DFT results

Crystal & Symmetry & System & Method & Remark & Result & experiment \\
\hline
MoPtTe$_4$ & P2/m & - & DFT (LDA) & doubtful: it includes the strain energy of another functional's geometry & enthalpy of formation -0.13 eV per atom & - \\
NiZnTi$_2$O$_6$ & R3 & - & r2SCAN0 & - & largest local spin magnetic moment μ$_{spin}$ 1.754 Bohr magnetons & - \\
W4MoCAs4 & P3m1 & -0.75% biaxial strain in the (11-20) plane & DFT (r2SCAN) & - & perpendicular strain ε$_⊥$ along the (11$\bar{2}$0) normal 0.660 % & - \\
CuPt-ordered Ga2PAs & R3m & -0.75% biaxial strain in the (11-20) plane & DFT-PBEsol & - & lattice parameter a 3.904 Å; lattice parameter c 19.08 Å; density 4.824 g/cm^3; mean nearest-neighbour distance 2.367 Å; shortest As–neighbor distance in the first coordination shell 2.408 Å; maximum distance from As to its first-shell neighbors 2.434 Å & - \\
In$_3$GaP$_2$As$_2$ & Pmm2 & - & hybrid DFT (HSE06) & - & calculated VBM–CBM gap 0.75 eV & - \\
LiPVO4 & Cmcm & - & PBE+U & - & volume 10.5 Å^3/atom & - \\
HfTiNbN$_3$ & P$\bar{3}$m1 & uniaxially strained by +1.5% along [0001] & PET-OMat-S (machine-learned potential) & - & elastic strain energy 1.959 meV atom⁻¹; axial stress under uniaxial loading (tensile positive) 3.824 GPa & - \\
GaAlPAs & R3m & biaxial ε$_∥$ = -0.5%, (11$\bar{2}$0) plane & DFT (LDA) & - & volume 20.9 Å^3/atom & - \\
CuFeSe$_2$ (copper iron diselenide) & P$\bar{4}$2m & - & DFT-PBEsol & not the ground state & density 6.244 g/cm^3; mean nearest-neighbour distance 2.350 Å; lattice parameter a 5.227 Å; lattice parameter c 5.399 Å; shortest interatomic distance involving Cu 2.393 Å & CuFeSe2 (eskebornite, Pm-3m): density = 5.35 g/cm³ (directly measured) \\
LiNbO3-type manganese metatitanate & - & pressurized to 2 GPa & DFT (r2SCAN) & - & lattice parameter a 5.161 Å; lattice parameter c 13.73 Å; density 4.743 g/cm^3; mean nearest-neighbour distance 1.913 Å; shortest Mn–neighbor distance in the first coordination shell 2.084 Å; maximum distance from Mn to its first-shell neighbors 2.240 Å & MnTiO3 (LiNbO3 structure (MnTiO3-II), R3c) at ambient pressure: density = 4.68 g/cm³; MnTiO3 (R3c) at ambient pressure: a = 5.205, c = 13.7 Å \\
Sb$_4$Se$_3$Te$_3$ & - & 2D form & DFT (LDA) & doubtful: the gap is so narrow that the bands may be inverted & electron band mass 0.10 m_e & - \\
MgAg$_2$ & Fd$\bar{3}$m & - & DFT-PBEsol & - & volume 18.8 Å^3/atom & - \\